Formula & Space group & Case & observed & Method & Remark & Result \\
\hline
orthorhombic inverse perovskite Sr$_3$SiO(100) surface & - & 3.5 Å film & Sr3SiO (Pnma): optical gap = 0.84 eV (from a Tauc plot for a direct gap, at room temperature, by diffuse reflectance, on a pressed powder) & r2SCAN+rVV10 & - & theoretical E$_g$ 0.22 eV \\
platinum(IV) sulfide (PtS$_2$) & No. 61 & two-dimensional crystal, 1 layer & - & TPSS & - & electron affinity 3.58 eV \\
rubidium triiodide (RbI$_3$) & No. 62 & Ca$_{Rb}$, 1 in 8 & - & PBEsol & - & substitutional energy -0.59 eV \\
cubic spinel germanium(IV) nitride & - & Cl$_{N}$, 6.25% Cl & - & r2SCAN & - & unit cell dimension a 8.387 angstrom; average distance from the dopant site to its 4 nearest neighbors 2.490 angstrom; change in average atomic volume 6.036 % \\
chalcopyrite AgGaSe2 & I-42d & Sn substituting for Ag, 1 in 8 & - & r2SCAN & - & unit cell dimension a 6.109 angstrom; lattice parameter c 11.03 angstrom; average distance from the dopant site to its 4 nearest neighbors 2.879 angstrom; change in average atomic volume 3.446 % \\
ordered CdS$_{0.5}$Te$_{0.5}$ & No. 6 & Ag$_{Cd}$ (site 4 of 6), 1 in 12 & - & PBEsol & doubtful: the moment doesn't fit the electron count, so bands are partly filled on this k-mesh & total magnetization of the cell 0.541 μ_B; largest atomic spin magnetic moment 0.062 μ_B \\
zinc dibromide (ZnBr$_2$) & No. 137 & Cu$_{Zn}$, 1 in 8 & - & r2SCAN+D3(BJ) & - & unit cell dimension a 3.822 angstrom; lattice parameter c 11.54 angstrom; average distance from the dopant site to its 4 nearest neighbors 2.397 angstrom; change in average atomic volume -0.872 % \\
Mg$_2$Mo$_3$O$_8$ & No. 186 & Cu$_{Mg}$ (6-fold site), 1 in 4 & - & r2SCAN+rVV10 & doubtful: it includes the strain energy of another functional's geometry & substitutional energy 5.34 eV \\